Simulation summary

Ti6NbMoCo16 (#121) by GGA-PBEsol → net magnetic moment μ 0.17 μ_B/atom
InGaAl2O6 (Cm), neutral O vacancy (next to 2 Al, 1 Ga and 1 In), 30-atom cell, from the pure elements by WC (remark: doubtful: it includes the strain energy of another functional's geometry) → ΔEf 4.52 eV
ZrSeTe (#156), sheet, number of layers: 1 by PBE+D3(BJ) → cleavage energy Ecl 0.48 J/m²
Na3AsS4 (P-421c), (001) surface, 18.0 Å film by GGA-PBE → electron affinity χ 4.26 eV
niobium diselenide (#166), sheet, number of layers: 1 by DFT-LDA → workfunction 5.19 eV; vs measured: NbSe2 (P63/mmc): work function 5.9 eV
L12 NbZn3, neutral V_Zn, 32 atoms/cell by GGA-PBEsol → DOS within ~0.4 eV of EF 0.442 states/eV per atom
GeSnSi4N8 (#6) by WC → directionally averaged hole effective mass (harmonic mean) 1.353 m0
HfTi3 (#123) by MACE-MPA-0 (machine-learned potential) → volume per atom 18.6 Å³ per atom